Measurements on MnS2 (pyrite, Pa-3) find an ordered moment of 5 μB (for Mn).
Q: What does LDA give for manganese disulfide (space group Pa-3, cubic) (AFM, alternating (001) planes)?
A: The DOS within ~0.4 eV of EF is 0.796 states/eV per atom, the largest single-site spin moment (m_max) is 1.249 μ_B and the energy referenced to the solution from a ferromagnetic initial guess is 19.46 meV per Mn atom.

Task: estimate the PBE result for ordered Hf0.5Ti0.5O2 (space group P2_1/c, monoclinic).
Answer: E − E(P-4m2) -97.19 meV/atom

Task: estimate the PBE result for YSc3InN5 (space group Cm, monoclinic).
Answer: hole effective mass (harmonic mean over directions) 0.621 m_0

Q: What does PBEsol give for YGaO3 (space group C2/m, monoclinic) (remark: doubtful)?
A: The hole effective mass (harmonic mean over directions) is 1.938 m_0.

Task: estimate the PBEsol result for InGa3Al2P6 (space group P3m1, trigonal).
Answer: electron effective mass 0.18 m_0

Q: What does PBEsol give for InAlPAs (space group Pm)?
A: The theoretical lowest direct bandgap is 1.015 eV.

Q: What does PBE give for CuAl (space group P-6m2) (-2.25% uniaxial strain along [0001])?
A: The mean lateral strain ε_lat is 0.667 %.

Q: What does PBEsol give for SnGeSeTe (space group Pmm2) (+1.5% biaxial strain in the (001) plane) (remark: without LO-TO splitting)?
A: The ω_max(Γ) is 153 cm-1.

Q: What does GFN1-xTB (tight binding) give for SnSi3CGe3 (space group Cm) (+1.5% biaxial strain in the (001) plane)?
A: The ΔE vs. the undeformed cell is 3.748 meV/atom and the average in-plane normal stress (+ tensile, − compressive) is 1.957 GPa.

Q: What does PBEsol give for a sheet of AlCl3 (+1% biaxial strain in its plane)?
A: The electron affinity is 2.3 eV.

Experimentally, Zn (P63/mmc) has a volume of 15.21 Å³/atom (diffraction).
Q: What does PET-MAD-S 1.6 (machine-learned potential) give for zinc (space group Fmmm, orthorhombic) (remark: doubtful: it relaxed to a cell whose proportions differ from the given one's by over 8%)?
A: The volume is 15 Å³/atom.

Q: What does r²SCAN give for CsFeGaF6 (space group Imma, orthorhombic)?
A: The largest single-site spin moment (m_max) is 3.700 μ_B.

Task: estimate the HSEsol result for a sheet of SbBiSeTe2.
Answer: theoretical lowest direct bandgap 1.389 eV

Q: What does AM05 give for Bi2RuFeO6 (space group R3) (+3% biaxial strain in the (0001) plane)?
A: The net magnetization is 0.4 Bohr magnetons per atom.

Task: estimate the r²SCAN result for ordered Pt2Ge0.5Si0.5 (space group P-6m2, hexagonal) (remark: doubtful: it includes the strain energy of another functional's geometry).
Answer: formation energy per atom -0.3 eV/atom

Q: What does PBE+U give for KNiFeF6 (space group C2/c)?
A: The lattice constant a is 10.37 Å, the b is 10.42 Å, the c-axis lattice parameter is 7.234 Å and the lattice parameter β (conventional cell) is 134.1 deg.

In the lab, unstrained Re3B (Cmcm) shows a volume of 12.21 Å³/atom (diffraction).
Q: What does LDA give for Re3B (space group Cmcm, orthorhombic) (under biaxial strain of -0.75% in the (001) plane)?
A: The volume is 12 Å³/atom.

Task: estimate the SevenNet-0 (machine-learned potential) result for CaTi2Sn2 (space group P4/nmm, tetragonal).
Answer: formation energy per atom -0.1 eV/atom

Task: estimate the PBE result for zinc metastannate (space group C2/m, monoclinic) (+4.5% [001] uniaxial strain).
Answer: ΔE vs. the undeformed cell 8.385 meV/atom and applied uniaxial stress (σ > 0 for tension) 4.929 GPa

Task: estimate the PET-OMat-S+D3(BJ) (machine-learned potential) result for 1T-HfSe2 (space group P-3m1) (+3% biaxial strain in the (0001) plane, other dimensions held) (remark: without LO-TO splitting).
Answer: ω_max(Γ) 205 cm-1

Measurements on SiO2 (phase not stated) find a size of the birefringence of 0.009. Measurements on SiO2 (quartz, P3121) find a refractive index of 1.553 (at 589.3 nm, 293 K). Measurements on SiO2 (α-quartz, P3121) find an electronic permittivity of 2.4.
Q: What does PBE give for silica (space group P2_13, cubic)?
A: The lowest zone-center optical phonon frequency (negative if imaginary) is -28.77 cm-1, the direction-averaged optical dielectric constant is 2.184, the polarization-averaged long-wavelength refractive index is 1.478 and the optical anisotropy Δn (ne − no) is 0.000.

Q: What does MACE-MPA-0 (machine-learned potential) give for CoNi2Cu2 (space group I4/mmm, tetragonal)?
A: The bulk modulus K is 168 GPa.

Task: estimate the BLYP result for TiAlN2 (space group P-4m2, tetragonal) (remark: doubtful: it includes the strain energy of another functional's geometry).
Answer: formation energy per atom -1.5 eV/atom

Q: What does MACE-MPA-0 (machine-learned potential) give for ordered NiGe0.5Si0.5 (space group P2_1/c, monoclinic)?
A: The formation energy per atom is -0.4 eV/atom.

Task: estimate the SevenNet-l3i5 (machine-learned potential) result for CuMnO2 (space group C2/m, monoclinic) (+1.5% [010] uniaxial strain).
Answer: ΔE vs. the undeformed cell 1.235 meV/atom and applied uniaxial stress (σ > 0 for tension) 2.153 GPa

Task: estimate the LDA result for Ti2CN (space group R-3m, rhombohedral) (under biaxial strain of +0.75% in the (0001) plane).
Answer: theoretical bandgap 0.0 eV

Q: What does PET-OMat-S (machine-learned potential) give for Ag5NiSn2 (space group Pm, monoclinic) (remark: without LO-TO splitting)?
A: The ω_max(Γ) is 158 cm-1.

Experiment gives unstrained HfO2 (P21/c) a volume of 11.53 Å³/atom (diffraction).
Q: What does PET-MAD-S 1.6 (machine-learned potential) give for monoclinic hafnium oxide (under biaxial strain of +1.2% in the (001) plane)?
A: The volume is 12 Å³/atom.

Task: estimate the PBE result for rock salt scandium arsenide (space group Fm-3m, cubic).
Answer: DOS within ~0.2 eV of EF 0.135 states/eV per atom, Voigt–Reuss–Hill shear modulus 53.72 GPa, modulus of elasticity (Hill average) 133.3 GPa, c11 192.1 GPa, c12 32.74 GPa and c44 41.06 GPa

Task: estimate the r²SCAN result for tantalum phosphide (space group I4_1md, tetragonal) (-1.6% [100] uniaxial strain).
Answer: ΔE vs. the undeformed cell 3.478 meV/atom and applied uniaxial stress (σ > 0 for tension) -4.567 GPa

Task: estimate the PBE result for ordered PbS0.75Se0.25 (space group Pmmm, orthorhombic).
Answer: relative energy vs. I4/mmm ordering -1.207 meV/atom

Q: What does PET-OMat-S (machine-learned potential) give for Li3NbS4 (space group P-43m, cubic) (under biaxial strain of +1.5% in the (001) plane)?
A: The ΔE vs. the undeformed cell is 1.212 meV/atom and the average in-plane normal stress (+ tensile, − compressive) is 0.441 GPa.